Computed values

- Ti2CuH2 (I4/mmm), Au replacing Cu, 1 in 5: AM05 DOS near E_F (about ±0.4 eV) 0.789 states/eV per atom
- Ti2VMo5N4 (Pmm2), neutral N interstitial, 24-atom cell: OFR2 DOS near E_F (about ±0.4 eV) 0.535 states/eV per atom
- Zr2PtSi2 (Immm): HISS DOS near E_F (about ±0.4 eV) 0.395 states/eV per atom
- Cs3KS2 (P-4m2), Bi substituting for S, 1 in 8: AM05 (remark: doubtful: it includes the strain energy of another functional's geometry) substitutional energy 2.81 eV
- CaPtAl2(11-20) surface (R3m), 4.3 Å film: HSE06 computed VBM–CBM gap 0.00 eV
- CoNiAuCuN (Pmmm): LDA magnetization M 0.23 Bohr magnetons per atom
- Cs5AuBr4(110) surface (I4/mmm), 14.4 Å film: HSE12 E_vac − E_VBM 5.02 eV
- LaYbSe3 (Cmcm): SOGGA atomic volume 25.5 Å^3/atom; vs experiment: volume 26.41 Å³/atom (diffraction)
- Li2CoGeS4 (Pc), Al replacing Co, 1 in 4: PBEsol computed E_LUMO − E_HOMO 0.000 eV
- CaSn4Se6, (100) film, about 9 Å thick (on the ordered crystal's own axes), with S for the outermost Se: r2SCAN work function φ 4.87 eV
- ScSe2, neutral Se vacancy (4-fold site) in a sheet, 36-atom cell: vdW-DF3-opt2 CBM depth below vacuum 4.52 eV
- Hf3Zr3CoIn2 (P-62m): LDA DOS near E_F (about ±0.4 eV) 1.072 states/eV per atom